Simulation summary

[optB88-vdW] VNCl4 in P-1, Si substituting for N, 1 in 6: net spin magnetic moment per cell = 3 μB, largest on-site spin moment = 1.988 μB
[PET-OMat-S (machine-learned potential)] monoclinic Al2GaAsSb2 in Cm, monoclinic, (010) surface plane, 8.5 Å slab: E_surf = 0.54 J m⁻²
[PBEsol+SOC] Pr2Pt2In in P4/mbm, (100) surface, 3.9 Å film: density of states within about 0.2 eV of the Fermi energy = 3.119 states/eV per atom, largest on-site spin moment = 2.115 μB, largest single-atom μ_orb (magnitude) = 1.834 μB
[r2SCAN+D3(BJ)] monoclinic ordered Hf0.5Zr0.5S1.5Te0.5 in Pm, monoclinic, nanosheet, 2L (remark: doubtful): VBM depth below vacuum = 5.18 eV
[MS-PBEl] Ta3NbMn2Ru6 in I4mm: density of states within about 0.4 eV of the Fermi energy = 0.531 states/eV per atom, spin polarization around the Fermi energy = 11.18 %, largest on-site spin moment = 3.848 μB
[DFT (LDA)] trigonal Mg2CaN2 in P-3m1, trigonal, substitutional germanium on the nitrogen site (GeN), 1 out of 18: net spin magnetic moment per cell = 0.918 μB, largest on-site spin moment = 0.357 μB
[DFT-PBEsol] Pt4Ta3, (110) thin film, ~7 Å thick, outermost Ta replaced by Mo: density of states within about 0.2 eV of the Fermi energy = 1.079 states/eV per atom, spin polarization around the Fermi energy = 5.40 %, largest on-site spin moment = 0.391 μB
[hybrid DFT (HSE06)] K2NaIrCl6 in I4/m, I substituting for Cl (2-fold site), 1 in 18 (remark: doubtful: it includes the strain energy of another functional's geometry): substitutional energy = 0.92 eV
[HSEsol] monoclinic Ge4Bi3InTe10 in Pm, monoclinic: density of states within about 0.4 eV of the Fermi energy = 0.180 states/eV per atom
[EAM (force field)] Cu5Pt3Ni6 in Cm: incompressibility = 167 GPa
[DFT (r2SCAN)] Ba5NbN4F2 in Amm2, O substituting for N (4-fold site), 1 in 16: density of states within about 0.4 eV of the Fermi energy = 0.206 states/eV per atom
[optB86b-vdW] orthorhombic ordered Si0.5Ge0.375Sn0.125 in Amm2, orthorhombic, neutral silicon antisite on the tin site (SiSn), 32-atom simulation cell: theoretical E_LUMO − E_HOMO = 0.088 eV
[rVV10] AgC4N3 in Ima2, sheet, 2 layers: hole conductivity effective mass (directional harmonic mean) = 4.151 m₀
[hybrid DFT (HSE06)] Rb2MgSnTe4 in I-42m: formation enthalpy = -0.87 eV/atom
[hybrid DFT (HSE06)] wolframite-type MoFeO4, (110) surface plane, 7.1 Å slab (remark: doubtful): electron affinity χ = 5.39 eV
[DFT-PBEsol] orthorhombic UBaO4 in Pbcm, orthorhombic: cell parameter a = 5.761 angstrom, b = 8.076 angstrom, c-axis length = 8.181 angstrom [experimental value: a = 5.76, b = 8.14, c = 8.23 Å (on the paper's own axes)]